Within PBE+D3(BJ), CuZnAs (F-43m) (-2% biaxial strain in the (001) plane) is found to have a density of states within about 0.2 eV of the Fermi level of 0.119 states/eV per atom. Within DFT-HSE06, WMoS4 (P-6m2) (-1% biaxial strain in the (0001) plane) is found to have a calculated band gap of 1.4 eV. In the lab, unstrained WMoS4 (alloy, P63/mmc) shows a band gap of 1.4 eV (photoluminescence at ambient conditions). GaP (R-3m) was studied in DFT-PBEsol, where its calculated smallest direct gap equals 1.149 eV. When GaP (phase not stated) is measured, the smallest direct gap is 2.77 eV (4 K). SnGe2Si3N8 (Pm) (-1.2% biaxial strain in the (001) plane) was studied in DFT-PBEsol, where its energy relative to the unstrained cell equals 3.485 meV/atom and its mean in-plane stress, positive in tension equals -3.784 GPa. MgHgF3 (Pm-3m) was studied in MACE-MPA-0 (machine-learned potential), where its volume equals 13 Å³/atom. In3AlSb3As (Pm) was studied in DFT-r2SCAN, where its calculated band gap equals 0.0 eV. BiInGa2O6 (R3) (+1.2% shear strain between [1-100] and [0001]) was studied in PBE0@PBE, where its calculated smallest direct gap equals 4.300 eV. Within PBE+D3, Sn3SSe5 (R3) is found to have a hole mass (harmonic mean over directions) of 0.594 m_e.